First-principles data

Within vdW-DF-cx, neutral W_Se (next to 3 Mo) in WMoSe4 (P-6m2, No. 187) (24-atom simulation cell, with respect to the elemental phases) (remark: doubtful: it includes the strain energy of another functional's geometry) is found to have an energy of formation of 5.80 eV.
Within DFT-PBEsol, CdSiCTe (R3m) is found to have an enthalpy of formation of 0.64 eV per atom.
P_S (site 1 of 3) in a sheet of HfZrS3Se (doped with 8.33% phosphorus) was studied in DFT-PBE (remark: doubtful: the k-mesh, or the interpolation on it, may be too coarse), where its WF equals 6.06 eV.
Ta substituting for Nb in NbWS2Se2 (P-6m2) (1 in 4) was studied in vdW-DF-cx, where its density of states within about 0.4 eV of the Fermi energy equals 0.392 states/eV per atom.
Within MACE-MPA-0+D3(BJ) (machine-learned potential), Bi4Sb4S6TeSe5 (Pm, No. 6) is found to have a shear modulus (VRH average) of 15.70 GPa, a Hill Young's modulus EH of 40.77 GPa, a Γ-point frequency of the computational cell's topmost phonon branch of 276.5 cm^-1, an energy relative to the composition-weighted average of Bi2Sb2S3Te3 and Bi2Sb2S3Se3 in their R3m forms of 5.750 meV per atom and a Hill-averaged Poisson ratio of 0.298.
Within DFT-PBEsol, Fe_Ni (next to 1 Au, 3 Cu, 6 Ni and 4 Sn) in Ni4AuCuSn2 (R-3m, No. 166) (doped with 6.25% iron) is found to have a cell parameter a of 4.230 Å, a c-axis lattice parameter of 21.03 Å, a doped-site bond distance d_avg, averaged over the 14 nearest neighbours of 2.753 Å and a ΔV/V (per-atom volumes) of 0.300 %.
Within DFT-PBEsol, neutral Va_Al in RuCuAl4 (I422, No. 97) (24 atoms/cell) is found to have a density of states within about 0.4 eV of the Fermi energy of 0.468 states/eV per atom.
Within DFT-PBE, a (11-20)-oriented MgCdTe2 surface (P3m1, No. 156) (6.8 Å thick layer) is found to have an E_vac − E_VBM of 5.56 eV.
The (110) surface of chalcopyrite CuInS2 (I-42d) (3.9 Å film) was studied in DFT-r2SCAN, where its average nearest-neighbor distance ⟨dNN⟩ equals 2.308 Å, its film thickness (nucleus to nucleus) equals 2.511 Å and its closest atom–atom distance equals 2.205 Å.
Within PBE0+D3(BJ)-ATM, a free-standing 2D crystal of Al4TeSeS2 (remark: doubtful) is found to have an electron affinity χ of 3.39 eV.
a (100)-oriented TlSe-type indium(II) telluride surface (12.9 Å thick layer) was studied in DFT (LDA), where its calculated bandgap energy equals 0.33 eV. As measured, bulk InTe (I4/mcm) has a band gap of 0.22 eV (polycrystal, optical absorption).
In substituting for Sn (6-fold site) in Pd2AuSn2 (P3m1) (1 in 12) was studied in DFT-PBEsol (remark: doubtful), where its density of states within about 0.4 eV of the Fermi energy equals 0.334 states/eV per atom.